According to DFT-r2SCAN, Al3N2As (space group I-4m2, no. 119) ((001) in-plane biaxial strain of -1.5%) has a volume of 13.6 Å³ per atom.
According to HSE06+D3, C15H30InN3O3S3 (space group P-1, no. 2) (remark: doubtful: the cell isn't fully relaxed) has a volume of 10.0 Å³ per atom.
At the PET-OMat-S (machine-learned potential) level, Na4MgSi2Se6 (space group C2, no. 5) (uniaxially strained by -2% along [100]) shows a volume of 24.1 Å³ per atom.
At the DFT-PBEsol level, Cs2BaClI3 (space group Immm) shows a volume of 53.7 Å³ per atom.
According to DFT-PBEsol, AgCu (space group P4/mmm) (+1% uniaxial strain along [100]) has a volume of 14.1 Å³ per atom.
According to r²SCAN+D3(BJ), Sc5Ag4Zn (space group P4/mmm) has a volume of 19.2 Å³ per atom.
According to DFT-PBEsol, Na2PbI4 (space group Cmmm, no. 65) has a volume of 37.6 Å³ per atom.
According to EAM (force field), Ti3Pd5 (space group P4/mmm, no. 123) (uniaxially strained by +1.2% along [100]) has a volume of 16.4 Å³ per atom.
According to MACE-MPA-0 (machine-learned potential), TiPt3 (space group Pmmn, no. 59) has a volume of 15.4 Å³ per atom. Measurements on TiPt3 (P-3m1) find a volume of 14.61 Å³/atom (diffraction).
At the PET-MAD-S 1.6 (machine-learned potential) level, PbHgSe2 (space group I-42d, no. 122) shows a volume of 34.5 Å³ per atom.
At the DFT-r2SCAN level, ordered InAs0.5Sb0.5 (space group Aem2, no. 39) shows a volume of 31.7 Å³ per atom.
At the r²SCAN+D3(BJ) level, lutetium orthoarsenate (space group P21/c, no. 14) shows a volume of 10.7 Å³ per atom. In experiments on LuAsO4 (I41/amd), the volume is 12.53 Å³/atom (diffraction).
According to r²SCAN+rVV10, MnGeSe4 (space group C2/m, no. 12) (FM) has a volume of 21.9 Å³ per atom.
At the DFT-PBEsol level, YHO2 (space group P21/m) shows a volume of 10.8 Å³ per atom.
According to PET-MAD-S 1.6 (machine-learned potential), magnesium boronitride (space group P4/mmm, no. 123) ((100) in-plane biaxial strain of -0.75%) has a volume of 10.6 Å³ per atom. As measured, unstrained Mg3BN3 (P63/mmc) has a volume of 12.46 Å³/atom (diffraction).
At the WC level, Li2CdSi (space group F-43m) shows a volume of 15.8 Å³ per atom.